{"compound": "Cs5HBr2F2", "space_group": "No. 12", "method": "r²SCAN-L", "volume per atom [Å³ per atom]": 35.3}
{"compound": "CdZn5SSe5", "space_group": "No. 6", "system": "at the lattice parameters of MgZn5SSe5", "method": "DFT-HSE06", "calculated energy gap [eV]": 2.35}
{"compound": "FeSi-type PdAl", "method": "PET-MAD-S 1.6 (machine-learned potential)", "remark": "without LO-TO splitting", "highest optical phonon frequency at Γ [cm^-1]": 322}
{"compound": "cristobalite-type aluminum orthophosphate", "space_group": "No. 82", "method": "GAM", "volume per atom [Å³ per atom]": 15.7, "experimental value": "AlPO4 (P3121): volume 12.89 Å³/atom (diffraction)"}
{"compound": "SrCaY2Au4Zn4", "space_group": "No. 12", "system": "+1.2% equibiaxial strain in (001)", "method": "DFT-r2SCAN", "length of lattice vector a [Å]": 17.19, "b lattice parameter [Å]": 4.575, "cell length c [Å]": 7.761, "theoretical density [g cm⁻³]": 8.337, "average nearest-neighbour interatomic distance [Å]": 2.787, "smallest first-neighbour distance of zinc [Å]": 2.586}
{"compound": "Ra4SrO5", "space_group": "I4/m", "system": "on the lattice of Ba4SrO5", "method": "DFT-r2SCAN", "calculated min. direct gap [eV]": 2.232}
{"compound": "Al3Ga5Si4O20", "space_group": "No. 1", "method": "DFT-PBEsol", "remark": "doubtful: the cell isn't fully relaxed", "electron effective mass [m_0]": 0.39}
{"compound": "Ti", "space_group": "P6/mmm", "system": "+2.4% uniaxial strain along [1-100]", "method": "DFT-HSE06", "lowest q = 0 optical phonon frequency ν_opt (minus sign if imaginary) [cm^-1]": 50.31}
{"compound": "RbNaPH", "space_group": "No. 156", "system": "at the lattice parameters of KNaPH", "method": "DFT-r2SCAN", "average nearest-neighbour interatomic distance [Å]": 2.172, "average nearest-neighbor distance at the 3-coordinate Rb site [Å]": 2.954}
{"compound": "Ag2MgHgF6", "space_group": "No. 148", "method": "r²SCAN+SOC", "calculated energy gap [eV]": 1.35}
{"compound": "Hf4RhPd", "space_group": "P4/mmm", "method": "DFT-HSE06", "volume per atom [Å³ per atom]": 19.1}
{"compound": "Rb3Au2I", "space_group": "No. 71", "method": "rev-vdW-DF2", "volume per atom [Å³ per atom]": 45.4}
{"compound": "In5PAs4", "space_group": "No. 119", "system": "+2.4% equibiaxial strain in (001)", "method": "DFT-r2SCAN", "lowest q = 0 optical phonon frequency ν_opt (minus sign if imaginary) [cm^-1]": 46.48}
{"compound": "HfSiO4", "space_group": "I41/amd", "system": "+1.5% biaxial strain in the (001) plane", "method": "DFT-HSE06", "calculated energy gap [eV]": 7.02, "experimental value": "unstrained HfSiO4 (amorphous): band gap 6.0 eV"}
{"compound": "NbPd", "space_group": "No. 129", "method": "DFT-PBEsol", "remark": "without LO-TO splitting", "highest optical phonon frequency at Γ [cm^-1]": 234}
{"compound": "Sc9Hf2Zr", "space_group": "No. 71", "system": "uniaxially strained by -0.75% along [010]", "method": "HSEsol", "calculated energy gap [eV]": 0.00}
{"compound": "SnSi3", "space_group": "No. 160", "method": "GFN1-xTB (tight binding)", "volume per atom [Å³ per atom]": 24.4}
{"compound": "TlCdAsCl6", "space_group": "P312", "method": "MACE-MPA-0 (machine-learned potential)", "B0 [GPa]": 15}
{"compound": "SrCuGe3", "space_group": "No. 107", "method": "DFT-r2SCAN", "remark": "without LO-TO splitting", "highest optical phonon frequency at Γ [cm^-1]": 219}
{"compound": "In7PAs6", "space_group": "R3m", "system": "at 4 GPa", "method": "DFT-r2SCAN", "lowest q = 0 optical phonon frequency ν_opt (minus sign if imaginary) [cm^-1]": 25.17}
{"compound": "BeGeAs2", "space_group": "No. 122", "method": "PBEsol+D3(BJ)", "calculated min. direct gap [eV]": 0.894}
{"compound": "KInCl3", "space_group": "No. 146", "system": "+1% biaxial strain parallel to (0001), zero out-of-plane strain", "method": "GW (G₀W₀@HSE06)", "calculated min. direct gap [eV]": 5.050}
{"compound": "NbCu2Al3", "space_group": "No. 123", "method": "DFT (LDA)", "density of states within about 0.2 eV of the Fermi energy [states/eV per atom]": 0.391}
{"compound": "barium acetylide (BaC2)", "space_group": "No. 15", "method": "DFT-PBEsol", "volume per atom [Å³ per atom]": 22.5}
{"compound": "Na2TlPSe4", "space_group": "No. 121", "system": "under 6 GPa pressure", "method": "DFT-r2SCAN", "remark": "without LO-TO splitting", "highest optical phonon frequency at Γ [cm^-1]": 438}
{"compound": "vacancy-ordered double perovskite rubidium hexachloroplumbate", "system": "at the lattice parameters of Rb2PoCl6", "method": "HISS", "calculated min. direct gap [eV]": 2.992}
{"compound": "YNiAuZn", "space_group": "R3m", "system": "+0.75% biaxial strain in the (0001) plane", "method": "DFT-r2SCAN", "density of states within about 0.2 eV of the Fermi energy [states/eV per atom]": 0.550, "average electron speed at the Fermi level [10⁵ m/s]": 5.515, "strain energy [meV atom⁻¹]": 1.063, "mean in-plane normal stress in the tension-positive convention [GPa]": 1.150}
{"compound": "Al4N2PAs", "space_group": "No. 82", "method": "DFT-PBEsol", "Γ-point frequency of the computational cell's topmost phonon branch [cm^-1]": 615.9}
{"compound": "AgBiO2", "space_group": "R-3m", "method": "DFT-PBEsol", "Γ-point frequency of the computational cell's topmost phonon branch [cm^-1]": 550.5}
{"compound": "BaCoIrO6", "space_group": "P312", "method": "mBEEF", "E_f [eV/atom]": -1.54}
{"compound": "Ga4Se3S2", "space_group": "No. 12", "method": "DFT-PBEsol", "E_f [eV/atom]": -0.49}
{"compound": "ScRhCu4", "space_group": "No. 216", "method": "PET-OMAD-S (machine-learned potential)", "longitudinal wave speed cL in a polycrystal [km/s]": 5.196, "S-wave velocity of the polycrystalline material [km/s]": 2.588, "θD from elastic constants [K]": 368.5}